Calculated properties

[r²SCAN] Ga4PAsSb2 in P3m1: V/N = 25.1 Å^3/atom
[r²SCAN+rVV10] CdZn5S6 in R3m: V/N = 20.2 Å^3/atom
[GGA-PBEsol] PdNi3Si4 in Amm2, orthorhombic, +1% equibiaxial strain in (100): V/N = 12.1 Å^3/atom
[r²SCAN] NbZr2TiN4 in Pmm2, orthorhombic: V/N = 11.1 Å^3/atom
[GGA-PBEsol] GaAlSSe2 in Cc, monoclinic: V/N = 23.5 Å^3/atom
[WC] ordered Mg0.5Cd0.25Zn0.25Te in P-4m2, tetragonal, +1% equibiaxial strain in (110): V/N = 32.9 Å^3/atom
[GGA-PBEsol] B2 CoFe in Pm-3m: V/N = 11.0 Å^3/atom [measured: volume = 11.66 Å³/atom (diffraction)]
[r²SCAN+rVV10] ordered Mg1.5Zn0.5SnO3 in Pm, monoclinic: V/N = 12.6 Å^3/atom
[vdW-DF-cx] RuCu3Al4 in P4/mmm, tetragonal: V/N = 13.2 Å^3/atom
[r²SCAN] Fr2PIBr4 in I4mm: V/N = 42.8 Å^3/atom
[HSE06] CoAuIn4 in P4/mmm, tetragonal: V/N = 21.4 Å^3/atom
[vdW-DF2] GaAl3N3P in Amm2: V/N = 13.6 Å^3/atom
[GGA-PBEsol] MgSn2Sb2 in Cmc21: V/N = 27.5 Å^3/atom
[GGA-PBEsol] scheelite-type barium tungstate in I41/a, tetragonal: V/N = 16.4 Å^3/atom
[EAM (force field)] Co2PtNi in I4/mmm, tetragonal: V/N = 11.7 Å^3/atom
[r²SCAN+rVV10] Mg2Sc2Cu in I4/mmm, -1% uniaxial strain along [100]: V/N = 20.4 Å^3/atom
[LDA] HfTaC2 in P4/mmm: V/N = 11.2 Å^3/atom
[MACE-MPA-0+D3(BJ) (machine-learned potential)] Ag7TaO6 in R3, rhombohedral: V/N = 16.0 Å^3/atom
[GGA-PBEsol] HfTiMoCu in P4mm: V/N = 15.9 Å^3/atom
[PET-OMat-S (machine-learned potential)] BaCu3 in R-3m, rhombohedral: V/N = 21.8 Å^3/atom
[r²SCAN] NiGaSn in F-43m: V/N = 17.2 Å^3/atom
[HSE06] W4Cr in I4/m, tetragonal: V/N = 15.0 Å^3/atom
[HISS] TaMo2Mn in Immm: V/N = 14.9 Å^3/atom
[r²SCAN] hexagonal diamond tin in P63/mmc, hexagonal: V/N = 35.4 Å^3/atom [measured: Sn (I41/amd): volume = 27.06 Å³/atom (298 K, diffraction)]
[r²SCAN] BAl4Sb3As2 in R3m, rhombohedral: V/N = 25.1 Å^3/atom
[LDA] ordered In0.5Al0.5GaSe3 in Cm, monoclinic: V/N = 22.8 Å^3/atom
[r²SCAN] SrAuAs in P-6m2, hexagonal: V/N = 24.8 Å^3/atom
[GGA-PBEsol] Be2ZnSe3 in Cc, monoclinic, +2.4% equibiaxial strain in (001): V/N = 19.2 Å^3/atom
[r²SCAN] ordered Mg0.2Zn0.8Se0.8Te0.2 in Cm, monoclinic: V/N = 24.6 Å^3/atom
[rigid-ion Morse (force field)] Ba3Sn2O7 in Cmmm: V/N = 15.0 Å^3/atom
[GGA-PBEsol] zirconium dioxide (ZrO2) in Pca21, orthorhombic, -1% equibiaxial strain in (010): V/N = 11.1 Å^3/atom [measured: unstrained ZrO2 (Pca21): volume = 11.28 Å³/atom (diffraction)]
[r²SCAN] copper chromium diselenide (CuCrSe2) in R3m, rhombohedral, at 10 GPa: V/N = 17.3 Å^3/atom [measured: CuCrSe2 (R3m) at ambient pressure: volume = 18.89 Å³/atom (diffraction)]